[GGA-PBE] CoCu (P3m1), +1% isotropic strain within the (0001) plane: magnetization M = 0.8 μ_B/atom
[DFT-LDA] Fe2PtNi5 (P4/mmm), +1% uniaxial strain along [001]: magnetization M = 1.1 μ_B/atom
[GGA-PBE] RbVCl3 (P63/mmc): magnetization M = 0.6 μ_B/atom
[GGA-PBEsol] NiFe (Fd-3m): magnetization M = 1.6 μ_B/atom; vs measured: Fe0.5Ni0.5 (alloy, Fm-3m): saturation moment per atom 1.69 μB (experimental value quoted from Swartzendruber et al.)
[r²SCAN+rVV10] LaFeO3 (R-3c): magnetization M = 0.8 μ_B/atom; vs measured: LaFeO3 (orthorhombic perovskite, Pnma): saturation moment per atom 0.0088 μB (single crystal, in a saturating field, weak ferromagnetic moment of canted antiferromagnet, bulk)
[rev-vdW-DF2] CaTiFe4 (F-43m) (remark: doubtful): magnetization M = 0.9 μ_B/atom
[GGA-PBE] Lu2VCrO6 (P4/mmm): magnetization M = 0.4 μ_B/atom
[GGA-PBE] PtFe5 (P4/mmm): magnetization M = 2.3 μ_B/atom
[PW91] K2InCoF6 (Fm-3m): magnetization M = 0.2 μ_B/atom
[r²SCAN] CoAl2 (P-3m1): magnetization M = 0.3 μ_B/atom
[rVV10] VMoCl6 (P-31m), -2% isotropic strain within the (10-10) plane: magnetization M = 0.4 μ_B/atom
[HSEsol] VO2 (P42/mnm), constrained to the SnO2 lattice: magnetization M = 0.3 μ_B/atom
[WC+SOC] fcc Co: magnetization M = 1.7 μ_B/atom; vs measured: saturation moment per atom 1.7 μB (fcc, approximate value)
[GGA-PBE] CrNbCSi (R3m), -1.6% isotropic strain within the (0001) plane: magnetization M = 0.1 μ_B/atom
[DFT-LDA] VOCl, isolated sheet, biaxial in-plane strain ε = -1.2%: magnetization M = 0.7 μ_B/atom
[r²SCAN] MgPdMnO4 (Imma): magnetization M = 0.0 μ_B/atom
[GGA-PBE] CrPd3 (R-3m) (remark: not the ground state; doubtful): magnetization M = 0.3 μ_B/atom
[GGA-PBE] ordered Mn2In0.5Al0.5C (P-6m2), constrained to the Ti4InAlC2 lattice: magnetization M = 1.2 μ_B/atom
[TPSS] CrTaN2 (P4/mmm), spins ferromagnetic: magnetization M = 0.6 μ_B/atom
[r²SCAN] BaInCrO4 (P-6): magnetization M = 0.1 μ_B/atom
[PBE+U] CsInVF5 (Imma): magnetization M = 0.0 μ_B/atom
[r²SCANh] NiSb2O4 (P42/mbc) (remark: not the ground state): magnetization M = 0.3 μ_B/atom
[AM05] Ni (Fm-3m): magnetization M = 0.6 μ_B/atom; vs measured: saturation moment per atom 0.606 μB (fcc, 0 K)
[GGA-PBE] FeO (Fm-3m), relaxed from R-3m: magnetization M = 2.0 μ_B/atom